{"compound": "W2CSi", "space_group": "Pmm2", "method": "DFT (PBEsol)", "bulk modulus [GPa]": 263}
{"compound": "niobium boride (Nb2B)", "space_group": "P-3m1", "system": "at the lattice parameters of Nb2C", "method": "r2SCAN meta-GGA", "bulk modulus [GPa]": 222}
{"compound": "Sc4Se3S", "space_group": "Pm-3m", "method": "PET-OMAD-S (machine-learned potential)", "bulk modulus [GPa]": 93}
{"compound": "Li3Ag intermetallic", "space_group": "Pm-3m", "method": "PET-OMAD-S (machine-learned potential)", "bulk modulus [GPa]": 25}
{"compound": "CaAl2Si2-type As2BaCd2", "space_group": "P-3m1", "method": "DFT (PBEsol)", "bulk modulus [GPa]": 52}
{"compound": "lutetium nickel silicide (LuNi2Si2)", "space_group": "I4/mmm", "method": "DFT (PBEsol)", "bulk modulus [GPa]": 154}
{"compound": "dolomite-type C2CdMgO6", "method": "DFT (PBEsol)", "bulk modulus [GPa]": 109}
{"compound": "AlBP2", "space_group": "P-4m2", "method": "DFT (PBEsol)", "bulk modulus [GPa]": 116}
{"compound": "sodium lithium rhodium oxide (Na2LiRh3O6)", "space_group": "C2/m", "method": "PET-OMAD-S (machine-learned potential)", "bulk modulus [GPa]": 123}
{"compound": "GaB2P3", "space_group": "P3m1", "method": "DFT (PBEsol)", "bulk modulus [GPa]": 123}
{"compound": "lithium magnesium zinc arsenide (Li4Mg3ZnAs4)", "space_group": "P-43m", "method": "PET-OMAD-S (machine-learned potential)", "bulk modulus [GPa]": 46}
{"compound": "ZnTe", "space_group": "F-43m", "system": "-1.2% biaxial strain in the (001) plane", "method": "DFT (PBEsol)", "bulk modulus [GPa]": 55, "measured": "ZnTe (zinc blende (ZnTe-I), F-43m): bulk modulus 50.6 GPa (powder, high-pressure XRD)"}
{"compound": "TiRhAl2 intermetallic", "space_group": "P4/mmm", "method": "DFT (PBEsol)", "bulk modulus [GPa]": 157}
{"compound": "La2PSe", "space_group": "P4/mmm", "method": "DFT (PBEsol)", "bulk modulus [GPa]": 80}
{"compound": "indium gold antimonide (InAu2Sb)", "space_group": "P-6m2", "method": "r2SCAN meta-GGA", "bulk modulus [GPa]": 91}
{"compound": "cubic indium mononitride", "method": "DFT (PBEsol)", "bulk modulus [GPa]": 135, "measured": "InN (wurtzite, P63mc): bulk modulus 144 GPa (X-ray diffraction)"}
{"compound": "niobium tungsten silicide (NbWSi4)", "space_group": "Cmmm", "method": "PET-OMat-S (machine-learned potential)", "bulk modulus [GPa]": 190}
{"compound": "Lu2Si2O7", "space_group": "C2/m", "method": "DFT (PBEsol)", "bulk modulus [GPa]": 154}
{"compound": "Be4STe3", "space_group": "P-43m", "method": "PET-OMAD-S (machine-learned potential)", "bulk modulus [GPa]": 63}
{"compound": "PdTi intermetallic", "space_group": "P4/mmm", "method": "SevenNet-0 (machine-learned potential)", "bulk modulus [GPa]": 148}
{"compound": "RuIrCuAl intermetallic", "space_group": "P4mm", "method": "DFT (PBEsol)", "bulk modulus [GPa]": 233}
{"compound": "zinc-blende beryllium selenide", "system": "-2.25% equibiaxial strain in (001)", "method": "DFT (PBEsol)", "bulk modulus [GPa]": 89, "measured": "unstrained BeSe (zinc blende (B3), F-43m): bulk modulus 92.2 GPa (powder, 300 K)"}
{"compound": "AuCuAl intermetallic", "space_group": "F-43m", "method": "DFT (PBEsol)", "bulk modulus [GPa]": 121}
{"compound": "Ta2VN3", "space_group": "P-6m2", "method": "PET-OMAD-S (machine-learned potential)", "bulk modulus [GPa]": 315}
{"compound": "chalcopyrite silver aluminium diselenide", "space_group": "I-42d", "method": "DFT (PBEsol)", "bulk modulus [GPa]": 62}
{"compound": "SrPd5", "space_group": "P6/mmm", "method": "PET-OMAD-S (machine-learned potential)", "bulk modulus [GPa]": 126}
{"compound": "Y3Mg2Tl", "space_group": "P-3m1", "method": "DFT-LDA", "bulk modulus [GPa]": 56}
{"compound": "indium aluminum nitride (InAlN2)", "space_group": "P3m1", "system": "-1.2% equibiaxial strain in (10-10)", "method": "DFT (PBEsol)", "bulk modulus [GPa]": 172}
{"compound": "bcc columbium", "system": "2 GPa", "method": "PET-OMAD-S (machine-learned potential)", "bulk modulus [GPa]": 154, "measured": "Nb (Im-3m) at ambient pressure: bulk modulus 170.2 GPa (298 K, isothermal)"}
{"compound": "strontium magnesium arsenide (SrMg2As2)", "space_group": "P-3m1", "method": "DFT (PBEsol)", "bulk modulus [GPa]": 51}
{"compound": "zinc-blende cadmium(II) telluride", "system": "+1.5% equibiaxial strain in (001)", "method": "DFT (PBEsol)", "bulk modulus [GPa]": 40, "measured": "unstrained CdTe (cubic ZnS type, F-43m): bulk modulus 42 GPa (mean cation polyhedral modulus, equals crystal's by symmetry)"}
{"compound": "strontium arsenide (SrAs)", "space_group": "P-62m", "method": "DFT (PBEsol)", "bulk modulus [GPa]": 44}